{"formula": "Al4 Co1 Ni1 Pd2", "sg": "I4mm", "xc": "r²SCAN+rVV10", "computed electronic band gap [eV]": 0.00}
{"formula": "Ga4 Mn1", "sg": "Im3̄m", "xc": "GGA-PBEsol", "highest spin magnetic moment among all atomic sites [μB]": 1.027, "lab value": "ordered moment = 0.8 μB (cubic PtHg4 type, for Mn, 1.5 K, neutron powder diffraction)"}
{"formula": "CoSe", "sg": "P63/mmc", "xc": "optB88-vdW", "V/N [A^3/atom]": 14.7, "lab value": "volume = 15.12 Å³/atom (diffraction)"}
{"formula": "4H-germanium", "case": "+3% biaxial strain in the (0001) plane", "xc": "CHGNet 0.3.0 (machine-learned potential)", "V/N [A^3/atom]": 24.1, "lab value": "unstrained Ge (Fd-3m): volume = 22.63 Å³/atom (diffraction)"}
{"formula": "ordered PbS₀.₂Te₀.₈", "sg": "I4/mmm", "case": "-1.5% uniaxial strain along [100]", "xc": "PET-OMAD-S (machine-learned potential)", "V/N [A^3/atom]": 31.8}
{"formula": "Ge3C", "sg": "P3m1", "xc": "GFN1-xTB (tight binding)", "elastic stiffness c44 [GPa]": 36.58}
{"formula": "NaCl (sodium chloride)", "xc": "MS2", "remark": "without LO-TO splitting", "highest Γ-point phonon frequency [cm⁻¹]": 174, "lab value": "NaCl (Fm-3m): highest zone-centre phonon = 164 cm⁻¹ (film, far-infrared transmission)"}
{"formula": "SbAlSeTe2", "sg": "R3m", "xc": "PBE+D3(BJ)", "computed electronic band gap [eV]": 0.00}
{"formula": "Ge3 Ir1 Pd3 Pt2", "sg": "Pm", "case": "+3% biaxial strain in the (010) plane", "xc": "r²SCAN", "density of electronic states g(E) within roughly 0.2 eV on either side of the Fermi level [states/eV per atom]": 0.351, "average of the two in-plane principal stresses (tension taken as positive) [GPa]": 3.912}
{"formula": "MgZn3S4", "sg": "P3m1", "xc": "GGA-PBE", "V/N [A^3/atom]": 20.9}
{"formula": "Ni1 Pt1 Si2", "sg": "Pmn2₁", "case": "-3% uniaxial strain along [010]", "xc": "CHGNet 0.3.0 (machine-learned potential)", "V/N [A^3/atom]": 13.9}
{"formula": "Al1 Co1", "sg": "C2/m", "xc": "GGA-PBEsol", "computed electronic band gap [eV]": 0.00, "lab value": "Al1 Co1 (Pm-3m): band gap = 0 eV (metallic, no gap)"}